KTO (No. 221) (shear strain of +2.4% between the [001] and [110] directions) was studied in HSE06, where its calculated E_g^dir equals 4.133 eV, its E_strain equals 2.494 meV/atom and its τ_shear equals 2.629 GPa. Experiment gives unstrained KTaO3 (Pm-3m) a smallest direct gap of 4.35 eV (single crystal, spectroscopic ellipsometry).

Within HSE06+D3(BJ), 1T-TiS2 (P-3m1) (+1.12% shear strain between [11-20] and [1-100]) is found to have a calculated E_g^dir of 0.992 eV, an E_strain of 0.502 meV/atom and a τ_shear of 0.799 GPa.

LuH2Br (No. 166) was studied in r2SCAN+rVV10, where its calculated E_g^dir equals 2.191 eV.

Within HSE06, PdTl2F6 (Fm-3m) is found to have a calculated E_g^dir of 3.067 eV.

Ba2LuSbO6 (Fm-3m) was studied in SCAN+rVV10, where its calculated E_g^dir equals 4.309 eV.

Within HISS, ordered In0.6Al0.4P0.4Sb0.6 (No. 160) is found to have a calculated E_g^dir of 0.646 eV.

Within HSE06, Hg3Zn3S5Se (P3m1) (on the lattice of Cd3Zn3S5Se) is found to have a calculated E_g^dir of 1.370 eV.

stannite Ag2ZnGeS4 was studied in r2SCAN, where its calculated E_g^dir equals 1.013 eV. In experiments on it, the band gap is 2.5 eV (tetragonal).

Ba2SeH2 (No. 139) (in the Sr2SeH2 lattice) was studied in SCAN0, where its calculated E_g^dir equals 3.850 eV.

Within HSE06, Ga4NP2As (No. 8) (-1.2% biaxial strain parallel to (001)) is found to have a calculated E_g^dir of 0.416 eV.

MnPbO3 (No. 148) was studied in PBEsol, where its calculated E_g^dir equals 1.700 eV.

tin disulfide (No. 166) (under uniaxial strain of +3% in the [1-100] direction) was studied in HSE06+D3(BJ), where its calculated E_g^dir equals 2.479 eV, its E_strain equals 7.644 meV/atom and its uniaxial normal stress (compression negative) equals 3.704 GPa. When unstrained SnS2 (P-3m1) is measured, the smallest direct gap is 2.88 eV (optical measurement).

KYO2 (No. 194) was studied in LDA, where its calculated E_g^dir equals 4.032 eV.

indium niobate (No. 30) (-1.2% biaxial strain parallel to (001)) was studied in HSE06, where its calculated E_g^dir equals 5.046 eV.

Within PBEsol0+SOC, SrCdO2 (No. 152) is found to have a calculated E_g^dir of 3.556 eV.

Within DD-r2SCANH, Ga2AlN3 (P3m1) (+3% uniaxial strain along [0001]) is found to have a calculated E_g^dir of 3.833 eV. Experiment gives Ga2AlN3 (alloy, P63mc) a band gap of 4.09 eV (film, photoluminescence peak).

Within HSE06, tin(II) bromide (No. 12) is found to have a calculated E_g^dir of 2.746 eV. In the lab, SnBr2 (Pnma) shows a band gap of 3.5 eV (single crystal, 300 K, optical absorption).

Within DD-RSH-CAM+SOC, mercurous nitrite (No. 14) is found to have a calculated E_g^dir of 4.661 eV.

In3AlP4 (R3m) was studied in LDA, where its calculated E_g^dir equals 0.896 eV. Experimentally, In3AlP4 (alloy, P63mc) has a band gap of 2.05 eV (nanostructure, 300 K, cathodoluminescence).

strontium carbide (No. 12) was studied in HSE06, where its calculated E_g^dir equals 3.993 eV.

Within evGW0@r2SCAN, PdZnF6 (No. 148) is found to have a calculated E_g^dir of 5.205 eV.

Within DD-RSH-CAM, tetragonal LaVO4 (I41/amd) is found to have a calculated E_g^dir of 6.421 eV.

ordered GaP0.875As0.125 (No. 156) was studied in HSEsol, where its calculated E_g^dir equals 1.763 eV.

Ag3AuSe2 (No. 155) was studied in DD-RSH-CAM, where its calculated E_g^dir equals 2.109 eV. Measurements on Ag3AuSe2 (I4132) find a band gap of 0.9 eV (powder, diffuse reflectance).